Calculations on MgMnCu4Zn2 (P4/mmm) (-3% biaxial strain in the (100) plane) with r2SCAN meta-GGA yield a V/N of 13 Å^3/atom. With WC, we obtain for intermetallic Mn4ZrFe5 (P4/mmm) (at 6 GPa) a magnetization M of 1.4 μ_B/atom. In the lab, unstrained Ca3SiO (Pnma) shows a band gap of 0.87 eV (powder, diffuse reflectance). With HSE06 hybrid DFT, we obtain for orthorhombic inverse perovskite Ca3SiO (Pnma) (-1.5% uniaxial strain along [100]) a calculated direct band gap of 0.610 eV, a ΔE vs. the undeformed cell of 1.965 meV atom⁻¹ and a σ_uniaxial (tensile > 0) of -1.950 GPa. Calculations on FeSi (iron silicide) (Pm-3m) (+1.5% biaxial strain in the (111) plane, other dimensions held) with r2SCAN meta-GGA yield a ΔE vs. the undeformed cell of 8.013 meV atom⁻¹ and a mean in-plane stress σ∥ (positive = tensile) of 8.130 GPa. With r²SCAN+D3(BJ), we obtain for C18H12P4 (P-1) (at 1 GPa) a calculated direct band gap of 0.685 eV. Calculations on La2Co2Ge (R-3m) with DFT-LDA yield a V/N of 23 Å^3/atom. With LAK, we obtain for CuGe4Se3Te2 (I4mm) a calculated bandgap energy of 0.0 eV. With r2SCAN meta-GGA, we obtain for intermetallic CaAu3Ni2 (P6/mmm) a spin polarisation of the electronic states near the Fermi level of -43.91 %, a Hill-averaged shear modulus GH of 50.64 GPa, a VRH Young's modulus of 133.8 GPa, an elastic constant C11 of 176.9 GPa, an elastic constant C12 of 91.08 GPa and an elastic constant C13 of 92.35 GPa. With r2SCAN meta-GGA, we obtain for Fe3GaC2 (iron gallium carbide) (P63/mmc) a V/N of 10 Å^3/atom. With PET-OMat-S (machine-learned potential), we obtain for Hg6S4SeTe (P3m1) (-1% uniaxial strain along [11-20]) a ΔE vs. the undeformed cell of 0.349 meV atom⁻¹ and a σ_uniaxial (tensile > 0) of -0.386 GPa. In experiments on unstrained LiTaO3 (R3c), the refractive index is 2.1834 (single crystal, at 600 nm). Calculations on LiTaO3 (lithium tantalum oxide) (R-3c) (+2.25% shear strain between [0001] and [1-100]) with G0W0+BSE yield an index of refraction at 589 nm (excitons included) of 2.397. Calculations on alpha-Bi2SeO5 with r²SCAN+rVV10 (remark: doubtful) yield an electron effective mass m* of 0.74 m0.